DFT results

CsVSe2 (C2/c) was studied in v2-sregTM, where its net moment equals 0.2 μB/atom.
Ta2MoNi (P4/mmm) was studied in HSE06, where its energy of formation equals -0.1 eV/atom.
Within PBEsol, Ga3Al2AsSb4 (R3m) (-0.8% uniaxial strain along [0001]) is found to have a density of states within about 0.2 eV of the Fermi level of 0.044 states/eV per atom, an energy relative to the unstrained cell of 0.541 meV/atom and a uniaxial stress, positive in tension of -0.772 GPa.
Within HSE06, CuCdGaS3 (Cm) (using the CuCdAlS3 cell parameters) is found to have a computed band gap of 1.5 eV.
Within vdW-DF-cx, Sc2S (P-3m1) is found to have a lowest optical phonon at the zone centre (negative if imaginary) of 177.8 cm⁻¹.
hafnium(IV) selenide (R-3m) (pressure: 0.5 GPa) was studied in r2SCAN+D3(BJ), where its volume equals 25 Å³/atom.
MgAuIn (F-43m) was studied in PBEsol, where its elastic constant C44 equals 22.65 GPa, its Drude plasma energy (mean over directions) equals 7.509 eV, its resistivity times mean free path, ρλ (mean over directions) equals 9.960 10⁻¹⁶ Ω m², its Poisson's ratio (Hill average) equals 0.364, its longitudinal speed of sound in a polycrystal equals 3.479 km/s and its transverse speed of sound in a polycrystal equals 1.609 km/s.
Within PET-OMAD-S (machine-learned potential), Ga3AlN2Sb2 (Cm) is found to have a shear modulus (Hill average) of 21.50 GPa, a Young's modulus (Hill average) of 54.84 GPa, a Poisson's ratio (Hill average) of 0.275, a longitudinal speed of sound in a polycrystal of 3.613 km/s, a transverse speed of sound in a polycrystal of 2.012 km/s and an elastic Debye temperature of 246.4 K.
Within rVV10, SnPtSSe3 (P3m1) is found to have an energy of formation of -0.4 eV/atom.
Na2TlPSe4 (I-42m) was studied in HSE06, where its computed band gap equals 2.8 eV.
TaHfMo4 (P-3m1) (on the lattice of TaNbMo4) was studied in r²SCAN, where its resistivity times mean free path, ρλ (along c) equals 7.090 10⁻¹⁶ Ω m².
In the lab, CaTe (Fm-3m) shows a cohesive energy of 662 kJ/mol (heats of formation). CaTe (P63/mmc) was studied in AFQMC, where its cohesive energy equals 3.955 eV/atom.
Within r2SCAN+rVV10+SOC, Pb2Hg4Se3S3 (P1) (under biaxial strain of +3% in the (001) plane, other dimensions fixed) is found to have a computed smallest direct gap of 1.393 eV.
KYLuF7 (Amm2) was studied in PET-MAD-S 1.6+D3(BJ) (machine-learned potential), where its volume equals 16 Å³/atom.
Within PBEsol, Cu3ZnGa2 (P4/mmm) (on the lattice of Ir3ZnGa2) (remark: without LO-TO splitting) is found to have a top optical phonon of 172 cm-1.
Within HSE06, Sc2InGaO6 (P-3m1) is found to have a computed band gap of 3.8 eV.
ZrAgAl (P-6m2) was studied in LAK, where its energy of formation equals -0.2 eV/atom.
AlZn3 (R-3m) (-1.5% biaxial strain in the (0001) plane) was studied in MS2 (remark: doubtful), where its mean Fermi velocity equals 13.70 10⁵ m/s.
Within r²SCAN, CaAuN (P42/mmc) is found to have a computed band gap of 0.0 eV.
Experimentally, Zn2SiO4 (R-3) has a formation enthalpy of -1643 kJ/mol (298 K, Kubaschewski's thermochemical tables). Zn2SiO4 (Pbam) was studied in optB86b-vdW (remark: doubtful: it includes the strain energy of another functional's geometry), where its energy of formation equals -2.1 eV/atom.
Within PET-OMat-S (machine-learned potential), dibismuth tetroxide (C2/c) is found to have a lowest optical phonon at the zone centre (negative if imaginary) of 50.54 cm⁻¹.
As measured, unstrained SiC (4H, P63mc) has a thermal conductivity of 4.9 W/(cm K) (298 K, high purity) and a thermal conductivity of 345 W/(m K) (single crystal, along c, 300 K, semi-insulating). As measured, unstrained SiC (α, P63mc) has a thermal conductivity of 490 W/(m K) (in the basal plane). 8H-carborundum (P63mc) (under uniaxial strain of +1.5% in the [0001] direction) was studied in PET-MAD-S 1.6 (machine-learned potential), where its mean lattice thermal conductivity at 300 K equals 311.6 W/(m K), its lattice thermal conductivity across the c axis at 300 K equals 343.6 W/(m K), its lattice thermal conductivity along the c axis at 300 K equals 247.8 W/(m K) and its mean lattice thermal conductivity at 300 K with a single isotope of each element equals 343.1 W/(m K).
PNO (Cc) was studied in PBEsol, where its volume equals 13 Å³/atom.
Within LAK, Sn2Ge3C (P3m1) (-1.2% (10-10) biaxial strain) is found to have a density of states within about 0.2 eV of the Fermi level of 0.082 states/eV per atom.
Within EAM (force field), PtAg3 (Pm-3m) is found to have a volume of 16 Å³/atom.
LuWO4 (P2/c) (under biaxial strain of +2.4% in the (010) plane, other dimensions fixed) was studied in PBEsol, where its density of states within about 0.4 eV of the Fermi level equals 0.469 states/eV per atom, its energy relative to the unstrained cell equals 15.82 meV/atom and its mean in-plane stress, positive in tension equals 8.417 GPa.
Mn2OSe (P3m1) (pressure: 1 GPa) was studied in MACE-MPA-0 (machine-learned potential), where its volume equals 20 Å³/atom.
Ba2Mg2Bi2O (P63/mmc) was studied in PBEsol, where its hole mass (harmonic mean over directions) equals 0.131 m_e, its shear modulus (Hill average) equals 24.15 GPa, its Young's modulus (Hill average) equals 60.26 GPa, its elastic constant C11 equals 71.15 GPa and its elastic constant C12 equals 33.14 GPa.
When unstrained MnNi3 (Cu3Au type, Pm-3m) is measured, the saturation moment per atom is 1.1 μB (0 K, ordered). Within r²SCAN, L12 MnNi3 (Pm-3m) (-1.6% biaxial strain in the (001) plane) is found to have a net moment of 1.4 μB/atom.
Within PET-MAD-S 1.6+D3(BJ) (machine-learned potential), Cs2LiSbBr6 (Fm-3m) is found to have a volume of 33 Å³/atom.
ScSb3Se2Te4 (Pm) was studied in SevenNet-0+D3(BJ) (machine-learned potential), where its volume equals 29 Å³/atom.
HfHgS2 (P3m1) was studied in RPA@r2SCAN, where its energy of formation equals -1.3 eV/atom.